| Formula | Space group | Case | Functional | Remark | Magnetization M [Bohr magnetons per atom] | experimental value |
|---|---|---|---|---|---|---|
| ZrCoGe | Pnma, orthorhombic | - | PBE | - | 0.00 | - |
| AgCrS2 | R3m, rhombohedral | (0001) in-plane biaxial strain of -1% | PBEsol | - | 0.75 | - |
| MnAs2FeO6 | R3m, rhombohedral | - | PBE | - | 0.10 | - |
| B2 CoFe | Pm-3m, cubic | -2% [110] uniaxial strain | PBEsol | - | 2.21 | unstrained CoFe (Pm-3m): saturation moment per atom 2.4 μB (nearly complete atomic order) |
| Cu2SeSO8 | Amm2, orthorhombic | - | PBE | - | 0.17 | - |
| NiFe | I4_1/amd, tetragonal | - | r²SCAN | - | 1.79 | Fe0.5Ni0.5 (alloy, Fm-3m): saturation moment per atom 1.56 μB (single crystal, 300 K, disordered, volume magnetization) |
| Sr3NiV2O9 | P-3m1, trigonal | - | r²SCAN | - | 0.13 | - |
| CrNbTe4 | P2/m, monoclinic | lattice parameters set to CrVTe4 values | LDA | - | 0.37 | - |
| Fe6PtNi | P4/mmm, tetragonal | (110) biaxial strain, ε_∥ = -2.25%, ε_⊥ = 0 | LDA | - | 2.04 | - |
| RbFeCl3 | P6_3/mmc, hexagonal | (0001) in-plane biaxial strain of +1% | LDA | - | 0.80 | - |
| B2 NdCd | - | - | PBEsol | - | 1.90 | - |
| Fe2CoNi5 | Pmmm, orthorhombic | - | r²SCAN | - | 1.41 | - |
| La4NiCo2O10 | I4/mmm | - | PBE+U | - | 0.12 | - |
| ZrVSe2Te2 | - | sheet | PBEsol | doubtful | 0.23 | - |
| Mn2IrCoGe2 | P-6m2, hexagonal | - | AM05 | - | 1.02 | - |
| EuBi3 | P4/mmm, tetragonal | (001) biaxial strain, ε_∥ = +1.5%, ε_⊥ = 0 | PBEsol | - | 0.00 | - |
| K2VO3 | Cmcm | - | r²SCAN | - | 0.17 | - |
| Mn2CoNiGe2 | P-6m2 | -1.5% biaxial strain in the (0001) plane | r²SCAN | - | 1.26 | - |
| VRuNiSi | I-4m2 | at 16 GPa | PBE | - | 0.31 | - |
| calcite-type VBO3 | R-3c | +2.4% biaxial strain in the (0001) plane | PBE | - | 0.40 | unstrained VBO3 (R-3c): saturation moment per atom 0.362 μB (single crystal, static magnetisation) |
| BaSrRu2O6 | Amm2, orthorhombic | +1% [100] uniaxial strain | PBE | doubtful | 0.09 | - |
| YMnO3 | R3, rhombohedral | - | revPBE | not the ground state | 0.20 | YMnO3 (hexagonal, P63cm): saturation moment per atom 0.04 μB (in a saturating field, average per Mn over oxygen-deficient strained film on Al2O3 with coexisting ferromagnetic and antiferromagnetic regions, SQUID magnetometry) |
| NbCoCu | Imma | +2.4% uniaxial strain along [001], other dimensions held | r²SCAN | - | 0.77 | - |
| NbCo | Pm-3m, cubic | - | r²SCAN | - | 0.93 | - |